First-principles data

crystal & space group & case & observed & method & remark & result \\
\hline
InAlSb$_2$ & F$\bar{4}$3m, no. 216 & - & - & PBEsol & - & mean atomic volume 31.7 Å3/atom \\
YNbO$_4$ & P$\bar{4}$m2, no. 115 & - & YNbO4 (β-fergusonite, C2/c): density 5.57 g/cm³ (calculated from cell) & PBE & - & lattice constant a 3.584 Å; lattice constant c 5.437 Å; crystal density 5.845 g/cm³; ⟨d$_{NN}$⟩ 2.091 Å \\
SnSi$_2$Ge$_3$ & P3m1, no. 156 & - & - & LDA & - & bulk modulus 72 GPa \\
HfGeTi2O8 & Pmm2 & - & - & r²SCAN & - & mean atomic volume 11.3 Å3/atom \\
Pb$_2$SnTiO$_6$ & Imm2, no. 44 & - & - & PBEsol & doubtful & average electron effective mass 0.38 m_e \\
WNb$_2$ & P$\bar{3}$m1, no. 164 & - & - & LDA & without LO-TO splitting & top zone-centre optical mode 226 cm⁻¹ \\
Mg$_5$Se$_4$Te & I$\bar{4}$m2, no. 119 & - & - & PBEsol & without LO-TO splitting & top zone-centre optical mode 317 cm⁻¹ \\
PdAg$_3$Au$_2$Sn$_2$ & Pm, no. 6 & +1% equibiaxial strain in (010) & - & PBE & - & lattice constant a 5.224 Å; lattice parameter b 4.744 Å; lattice constant c 6.131 Å; crystal density 11.60 g/cm³; ⟨d$_{NN}$⟩ 2.918 Å; shortest center-to-vertex distance in the Ag coordination polyhedron 2.918 Å \\
Sr$_2$HfSnO$_6$ & P4/mmm, no. 123 & - & - & HSE06@PBE & - & theoretical bandgap energy 4.06 eV \\
Hf2WMo3N6 & P3m1 & at 2 GPa & - & r²SCAN & - & DOS near E$_F$ (about ±0.4 eV) 0.342 states/eV per atom \\
WSTe & R3m, no. 160 & - & - & HSE06@PBE & - & theoretical bandgap energy 0.89 eV \\
InGaAl2N4 & P1 & - & - & LDA & doubtful: it includes the strain energy of another functional's geometry & energy per atom referenced to the Pmm2 atomic arrangement 1.109 meV per atom \\
Ga$_3$Al$_4$P$_7$ & R3m, no. 160 & R3m configuration, 29% heteroatomic pairs & - & MACE-MPA-0 (machine-learned potential) & - & mean atomic volume 20.8 Å3/atom \\
Ba$_3$ZrTi$_2$O$_9$ & P$\bar{3}$m1, no. 164 & - & - & PBE & - & average electron effective mass 0.61 m_e \\
Bi$_2$RuFeO$_6$ & P4/mmm, no. 123 & - & - & optB88-vdW & - & DOS near E$_F$ (about ±0.2 eV) 0.464 states/eV per atom; degree of spin polarisation around E$_F$ -51.75 %; maximum spin magnetic moment on a single atom 3.310 Bohr magnetons \\
PbPtS$_4$ & P$\bar{3}$m1, no. 164 & - & - & optB88-vdW & - & mean atomic volume 21.6 Å3/atom \\
Ti4InAlN2 & P-6m2 & +1.2% biaxial strain in the (11-20) plane & - & PBEsol & - & lattice constant a 3.032 Å; lattice constant c 13.89 Å; crystal density 5.476 g/cm³; ⟨d$_{NN}$⟩ 2.283 Å; shortest center-to-vertex distance in the Al coordination polyhedron 2.849 Å; longest Al bond length in the first coordination shell 3.032 Å \\
NaLiNbO$_2$ & P3m1, no. 156 & at 2.5 GPa & - & PBE & - & DOS near E$_F$ (about ±0.2 eV) 0.346 states/eV per atom \\
body-centered cubic Au & - & - & Au (Fm-3m): volume 16.96 Å³/atom (diffraction) & MACE-MPA-0 (machine-learned potential) & - & mean atomic volume 18.2 Å3/atom \\
cementite-type Pd$_3$P & - & under uniaxial strain of -1.6% in the [010] direction & - & revTPSS & - & DOS near E$_F$ (about ±0.4 eV) 0.383 states/eV per atom \\
HfSe$_2$ & P4$_2$/nmc, no. 137 & - & - & LDA & - & mean atomic volume 22.4 Å3/atom \\
MgHg$_2$N$_2$ & P$\bar{3}$m1, no. 164 & - & - & LDA & - & DOS near E$_F$ (about ±0.2 eV) 0.465 states/eV per atom \\
Hf$_3$AuZn$_2$ & P$\bar{3}$m1, no. 164 & - & - & PBE & - & DOS near E$_F$ (about ±0.2 eV) 0.951 states/eV per atom \\
AgCuAuSn & F$\bar{4}$3m, no. 216 & - & - & MACE-MPA-0 (machine-learned potential) & without LO-TO splitting & top zone-centre optical mode 129 cm⁻¹ \\
CsKPdBr$_4$ & Pmmm, no. 47 & sheared by +4.5% between the [100] and [010] axes & - & r²SCAN & - & theoretical direct gap E$_g$,dir 1.490 eV \\
CsLiO & P6$_3$/mmc, no. 194 & - & - & optB88-vdW & - & lowest optical phonon frequency at Γ (imaginary shown as negative) 34.71 cm⁻¹ \\
Sr2HfTiO6 & P4/mmm & - & - & PBE+U & - & mean atomic volume 13.4 Å3/atom \\
Sc5InN6 & C2/m & - & - & AM05 & doubtful: it includes the strain energy of another functional's geometry & ΔE$_f$ -1.58 eV per atom \\
Rb$_4$HCl$_3$ & P4/mmm, no. 123 & - & - & MS2 & - & theoretical bandgap energy 3.95 eV \\
ZrTi$_2$TaSi$_8$ & C222, no. 21 & - & - & PET-OMat-S (machine-learned potential) & - & mean atomic volume 15.0 Å3/atom \\
Cu$_3$PS$_2$Se$_2$ & C2, no. 5 & sheared by +2.25% between the [100] and [010] axes & - & r²SCAN & - & theoretical direct gap E$_g$,dir 0.792 eV \\
SiC & Cm, no. 8 & under uniaxial strain of +0.8% in the [010] direction & - & PBEsol & - & longest Si bond length in the first coordination shell 1.944 Å; average lateral strain -0.177 % \\